Simulation summary

Crystal & Symmetry & System & Method & Remark & Result & experiment \\
\hline
AuAgIn & I4mm, #107 & - & LDA & doubtful & average Fermi velocity 11.38 10⁵ m/s & - \\
AuGa & P63/mmc, #194 & - & r²SCAN & - & cell volume per atom 19 Å³ per atom & AuGa (Pnma): volume 17.14 Å³/atom (diffraction) \\
La2MnZnN & P4/mmm & neutral N vacancy, 30-atom cell & r²SCAN & - & avg. 1NN radial relaxation around the defect (+ outward, − inward) 0.028 Å; largest displacement magnitude among host-lattice atoms 0.085 Å & - \\
CsKZnSn & P21/m, #11 & Rb atom occupying a Cs lattice site (RbCs), substitution level 1/8 & rev-vdW-DF2 & - & calculated largest energy gap near the Fermi level 0.202 eV; calculated electronic gap between occupied and empty levels 0.202 eV & - \\
FeW7B4 & C2/m, #12 & dopants on nearby sites & GGA-PBEsol & - & density of states within about 0.4 eV of the Fermi energy 0.551 states/eV per atom; near-E_F spin polarization -12.32 %; total magnetization of the cell 2.827 μB; maximum spin magnetic moment on a single atom 1.457 μB; energy of the pair relative to the two isolated defects 0.141 eV & - \\
Cs3IrF6 & C2/m, #12 & neutral Cs vacancy (VCs) (9-fold site), vs. pure elements, 30 atoms/cell & r²SCAN & - & formation enthalpy 3.0 eV & - \\
Ni3N & P6322 & - & GGA-PBEsol & - & density of states within about 0.4 eV of the Fermi energy 0.699 states/eV per atom & - \\
TaNbCu3Al3 & P4mm & Au substituting for Cu (next to 2 Al, 6 Cu, 2 Nb and 2 Ta), 1 in 12 & HSE & - & substitutional energy -0.3 eV & - \\